DFT results

Task: estimate the revTPSS result for spinel CdFe<sub>2</sub>O<sub>4</sub> (space group Fd-3m).
Answer: a 8.723 Å
Experimentally, it has a = 8.73 Å (spinel, 293 K).

Task: estimate the vdW-DF3-opt2 result for B33 HfPt (space group Cmcm).
Answer: a 3.374 Å, b lattice parameter 10.281 Å and c 4.275 Å

Task: estimate the vdW-DF2 result for MgCu2-type LuAl<sub>2</sub>.
Answer: a 7.811 Å
As measured, it has a = 7.742 Å (powder XRD).

Q: What does RPBE give for half-Heusler HfNiSn (space group F-43m)?
A: The a is 6.171 Å.
In the lab, it shows a = 6.08 Å (half-Heusler, synchrotron powder XRD).

Task: estimate the OFR2 result for β-Na2S2 (space group P63/mmc).
Answer: a 4.421 Å and c 10.090 Å
As measured, Na2S2 (P63/mmc) has a = 4.494, c = 10.228 Å (X-ray rotation and powder photographs).

Task: estimate the HSE06 result for hexagonal Lu<sub>5</sub>Si<sub>3</sub> (space group P6<sub>3</sub>/mcm).
Answer: a 8.232 Å and c 6.176 Å
Experiment gives it a = 8.21 Å.

Task: estimate the HSE06 result for Ru2TiSi (space group Fm-3m).
Answer: a 5.936 Å
As measured, it has a = 5.96 Å (L2_1, powder, XRD Rietveld refinement).

Q: What does PBE+D3 give for orthorhombic YGa (space group Cmcm)?
A: The a is 4.287 Å, the b lattice parameter is 10.798 Å and the c is 4.026 Å.
Experiment gives YGa (Cmcm) a = 4.302, b = 10.86, c = 4.073 Å (on the paper's own axes).

Q: What does BLYP give for Cs2TlAgBr6 (space group Fm-3m)?
A: The a is 11.615 Å.
In the lab, it shows a = 11.08 Å.

Q: What does vdW-DF3-opt2 give for α-Sn (space group Fd-3m)?
A: The a is 6.594 Å.
When Sn (Fd-3m) is measured, a = 6.49 Å (α (grey, cubic)).

Q: What does PBE0 give for Dy-211 (BaDy<sub>2</sub>CuO<sub>5</sub>)?
A: The a is 12.140 Å, the b lattice parameter is 5.649 Å and the c is 7.152 Å.
As measured, it has a = 12.206, b = 5.673, c = 7.136 Å (diffraction, on the paper's own axes).

Q: What does vdW-DF-cx give for cubic Ti<sub>4</sub>Ni<sub>2</sub>O (space group Fd-3m)?
A: The a is 11.202 Å.
Measurements on it find a = 11.328 Å (diffraction).

Q: What does r2SCAN+rVV10 give for monoclinic FePS<sub>3</sub> (space group C2/m)?
A: The a is 5.864 Å, the b lattice parameter is 10.302 Å, the c is 6.697 Å and the ∠(a, c) is 107.30 °.
As measured, FePS3 (C2/m) has a = 5.943, b = 10.299, c = 6.716 Å (ambient monoclinic (HP 0), 300 K, synchrotron powder XRD, on the paper's own axes).

Task: estimate the MS2 result for tetragonal Bi<sub>2</sub>O<sub>2</sub>Se (space group I4/mmm).
Answer: a 3.879 Å and c 12.153 Å
When Bi2O2Se (I4/mmm) is measured, a = 3.891, c = 12.21 Å (quoted from Boller 1973).

Q: What does optB86b-vdW give for C40 TaSi<sub>2</sub>?
A: The a is 4.794 Å and the c is 6.586 Å.
As measured, it has a = 4.773, c = 6.552 Å (CrSi2 type).

Task: estimate the rev-vdW-DF2 result for orthorhombic NiSO<sub>4</sub> (space group Cmcm).
Answer: a 5.191 Å, b lattice parameter 7.846 Å and c 6.279 Å
In experiments on it, a = 5.155, b = 7.842, c = 6.338 Å (diffraction, on the paper's own axes).